DFT results

- La₂ScZn in P4mm: N12 density of states within about 0.2 eV of the Fermi level 1.414 states/eV per atom, mean Fermi velocity 2.388 10⁵ m/s, Drude plasma energy (mean over directions) 3.535 eV, Drude plasma energy (in the basal plane) 3.785 eV, Drude plasma energy (along c) 2.974 eV, resistivity times mean free path, ρλ (mean over directions) 12.59 10⁻¹⁶ Ω m²
- Ba₂Rh in P3̄m1: PBEsol density of states within about 0.2 eV of the Fermi level 0.671 states/eV per atom, mean Fermi velocity 4.502 10⁵ m/s, shear modulus (Hill average) 4.99 GPa, Young's modulus (Hill average) 13.15 GPa, elastic constant C11 31.34 GPa, elastic constant C12 11.72 GPa
- AlB2-type zirconium boride in P6/mmm, under biaxial strain of +1% in the (101̄0) plane, other dimensions fixed: r²SCAN density of states within about 0.2 eV of the Fermi level 0.099 states/eV per atom, energy relative to the unstrained cell 3.955 meV/atom, mean in-plane stress, positive in tension 6.023 GPa
- CaZn₂GaAl in Imm2: r²SCAN density of states within about 0.2 eV of the Fermi level 0.346 states/eV per atom, Drude plasma energy (mean over directions) 6.016 eV, resistivity times mean free path, ρλ (mean over directions) 12.07 10⁻¹⁶ Ω m²
- Na₄PdPtH₄ in Cmmm: HSE06 density of states within about 0.2 eV of the Fermi level 0.042 states/eV per atom
- Ba2Mg3Al in R-3m: PBEsol density of states within about 0.2 eV of the Fermi level 0.836 states/eV per atom, shear modulus (Hill average) 16.41 GPa, Young's modulus (Hill average) 41.10 GPa, elastic constant C11 50.47 GPa, elastic constant C12 17.74 GPa, elastic constant C13 15.74 GPa
- Ni₂AuCd in P4/mmm, -0.5% uniaxial deformation along [100]: BEEF-vdW density of states within about 0.2 eV of the Fermi level 1.009 states/eV per atom, mean Fermi velocity 2.735 10⁵ m/s, energy relative to the unstrained cell 0.171 meV/atom, uniaxial stress, positive in tension -0.244 GPa
- LuNi₂Si₂ in I4/mmm: vdW-DF-cx density of states within about 0.2 eV of the Fermi level 0.615 states/eV per atom
- molybdenum mononitride (MoN) in P6₃/mmc, (101̄0) plane strained biaxially by +2.4%: LAK density of states within about 0.2 eV of the Fermi level 0.364 states/eV per atom
- HfIrRhNi in Pmmm: HSE06 density of states within about 0.2 eV of the Fermi level 0.583 states/eV per atom, mean Fermi velocity 4.612 10⁵ m/s
- Cu₃AsS₄ in P4̄3m: r²SCAN density of states within about 0.2 eV of the Fermi level 0.277 states/eV per atom
- ScAu₄ in I4/m, +1.6% uniaxial deformation along [110]: LAK density of states within about 0.2 eV of the Fermi level 0.278 states/eV per atom
- Ti2NbIn in Fm-3m: WC+SOC density of states within about 0.2 eV of the Fermi level 0.914 states/eV per atom, mean Fermi velocity 3.435 10⁵ m/s
- Fe₃Ga in Immm, +1% uniaxial deformation along [010]: r²SCAN density of states within about 0.2 eV of the Fermi level 0.472 states/eV per atom, mean Fermi velocity 4.736 10⁵ m/s, spin polarisation near the Fermi level -33.70 %, largest spin moment on one atom 2.734 μB, energy relative to the unstrained cell 0.699 meV/atom, uniaxial stress, positive in tension 1.826 GPa [experimental value: unstrained Fe3Ga (Fm-3m): ordered moment = 2.5 μB (for Fe)]
- NiSi in Pmmn: LDA density of states within about 0.2 eV of the Fermi level 0.267 states/eV per atom, mean Fermi velocity 5.988 10⁵ m/s
- TaPt₈ in I4/mmm: LDA density of states within about 0.2 eV of the Fermi level 0.874 states/eV per atom
- La₃InO in P4/mmm: PBEsol density of states within about 0.2 eV of the Fermi level 0.804 states/eV per atom, shear modulus (Hill average) 31.30 GPa, Young's modulus (Hill average) 80.81 GPa, elastic constant C11 95.19 GPa, elastic constant C12 43.88 GPa, elastic constant C13 51.40 GPa
- VIrMn in P6₃/mmc: mBEEF density of states within about 0.2 eV of the Fermi level 1.085 states/eV per atom
- BaRhSnGe₂ in I4mm, fixed BaNiSnGe₂ cell: LDA density of states within about 0.2 eV of the Fermi level 0.359 states/eV per atom
- TiNi2 in Fd-3m, +1.6% uniaxial strain along [001], other dimensions held: r²SCAN density of states within about 0.2 eV of the Fermi level 1.187 states/eV per atom, energy relative to the unstrained cell 3.009 meV/atom, uniaxial stress, positive in tension 4.795 GPa
- IrCu2Al3 in P-3m1: r²SCAN density of states within about 0.2 eV of the Fermi level 0.253 states/eV per atom, Drude plasma energy (mean over directions) 6.023 eV, Drude plasma energy (in the basal plane) 6.324 eV, Drude plasma energy (along c) 5.370 eV, resistivity times mean free path, ρλ (mean over directions) 11.78 10⁻¹⁶ Ω m², resistivity times mean free path, ρλ (in the basal plane) 10.76 10⁻¹⁶ Ω m²
- Ga2AlN2Sb in P3m1: OFR2 density of states within about 0.2 eV of the Fermi level 0.194 states/eV per atom
- Hf₄ZrN₄ in I4/m: WC density of states within about 0.2 eV of the Fermi level 0.429 states/eV per atom
- α-molybdenum monoboride, shear strain of +1.5% between the [110] and [001] directions: HSE06 density of states within about 0.2 eV of the Fermi level 0.260 states/eV per atom, energy relative to the unstrained cell 1.709 meV/atom, shear stress 3.620 GPa